DFT results

Q: What does r²SCAN give for tetragonal YAg<sub>5</sub>As (space group P4/mmm)?
A: The density of electronic states g(E) within roughly 0.2 eV on either side of the Fermi level is 0.422 states/eV per atom.

Q: What does GGA-PBEsol give for triclinic CsTlCu<sub>2</sub>Br<sub>3</sub>Cl (space group P1) (biaxially strained by -2.4% in the (001) plane) (remark: without LO-TO splitting)?
A: The top zone-centre optical mode is 360 cm^-1.

Task: estimate the r²SCAN result for monoclinic ordered Si<sub>0.5</sub>Ge<sub>0.5</sub>O<sub>2</sub> (space group Cc) (biaxially strained by +0.8% in the (001) plane) (remark: without LO-TO splitting).
Answer: top zone-centre optical mode 1119 cm^-1

Q: What does DFT-LDA give for cubic Pd<sub>3</sub>Si (space group Pm-3m) (lattice parameters set to Ni<sub>3</sub>Si values) (remark: without LO-TO splitting)?
A: The top zone-centre optical mode is 463 cm^-1.

Task: estimate the PET-OMat-S (machine-learned potential) result for orthorhombic Al<sub>3</sub>PAs<sub>2</sub> (space group Imm2) (biaxially strained by -3% in the (001) plane).
Answer: volume 21.9 Å³/atom

Task: estimate the evGW0@r2SCAN result for tetragonal ScCuS<sub>2</sub> (space group P-42<sub>1</sub>m).
Answer: calculated band gap E<sub>g</sub> 1.87 eV
Experiment gives ScCuS2 (P3m1) a band gap of 2.05 eV (powder, diffuse reflection spectroscopy).

Task: estimate the GGA-PBEsol result for VGeSi (space group I4mm) (on the lattice of WGeSi).
Answer: density of electronic states g(E) within roughly 0.2 eV on either side of the Fermi level 0.447 states/eV per atom and avg. Fermi velocity v<sub>F</sub> 4.752 10⁵ m/s

Task: estimate the r²SCAN result for BaMgGe (space group F-43m).
Answer: volume 32.8 Å³/atom
Experiment gives BaMgGe (P4/nmm) a volume of 28.42 Å³/atom (diffraction).

Task: estimate the PET-OMAD-S (machine-learned potential) result for trigonal TiWAu (space group P-3m1).
Answer: bulk modulus 191 GPa

Task: estimate the r2SCAN+rVV10 result for gamma titanium monoaluminide ([001] axis strained uniaxially by -3%).
Answer: density of electronic states g(E) within roughly 0.2 eV on either side of the Fermi level 0.814 states/eV per atom, avg. Fermi velocity v<sub>F</sub> 4.029 10⁵ m/s, E<sub>strain</sub> 5.729 meV atom⁻¹ and uniaxial stress (tension positive) -3.426 GPa

Task: estimate the MACE-MPA-0 (machine-learned potential) result for trigonal SrIrRhO<sub>6</sub> (space group P312).
Answer: bulk modulus 80 GPa

Q: What does HSE give for tetragonal HfWGeSi<sub>3</sub> (space group P4mm)?
A: The volume is 15.0 Å³/atom.

Task: estimate the r²SCAN result for monoclinic CaPt<sub>3</sub>ZnAl (space group P2/m).
Answer: volume 17.6 Å³/atom

Q: What does GGA-PBEsol give for orthorhombic AlInPBi (space group Pmm2)?
A: The volume is 28.2 Å³/atom.

Task: estimate the HISS result for orthorhombic ZrTa<sub>2</sub>C (space group Cmmm) (under biaxial strain of +2% in the (001) plane, other dimensions fixed).
Answer: calculated band gap E<sub>g</sub> 0.00 eV

Task: estimate the AM05 result for orthorhombic ordered Sc<sub>0.25</sub>Ga<sub>0.25</sub>Al<sub>0.5</sub>N (space group Cmmm).
Answer: calculated band gap E<sub>g</sub> 2.07 eV

Q: What does r²SCAN give for tetragonal Cs<sub>2</sub>MgH<sub>4</sub> (space group I4/mmm) (biaxially strained by +1.2% in the (100) plane) (remark: without LO-TO splitting)?
A: The top zone-centre optical mode is 1033 cm^-1.

Task: estimate the GGA-PBEsol result for B1 radium sulphide.
Answer: static dielectric constant 15.0

Task: estimate the GGA-PBEsol result for monoclinic ZrTiSb<sub>2</sub>O (space group C2/m).
Answer: density of electronic states g(E) within roughly 0.2 eV on either side of the Fermi level 0.476 states/eV per atom

Q: What does GGA-PBEsol give for ZrTiHf2O8 (space group C222)?
A: The calculated direct gap E<sub>g</sub>,dir is 3.002 eV.

Task: estimate the HLE17 result for Mg2Hg2ZnS5 (space group R3m).
Answer: effective mass of electrons 0.24 m_e

Task: estimate the GGA-PBEsol result for orthorhombic magnesium ditantalate (MgTa<sub>2</sub>O<sub>6</sub>) (space group Amm2) (remark: doubtful).
Answer: hole eff. mass (directional harmonic avg.) 3.400 m_e

Task: estimate the r²SCAN result for cubic YRhS (space group F-43m).
Answer: volume 19.4 Å³/atom

Task: estimate the r²SCAN result for tetragonal Hf<sub>2</sub>TiTaN (space group P4/mmm).
Answer: volume 16.5 Å³/atom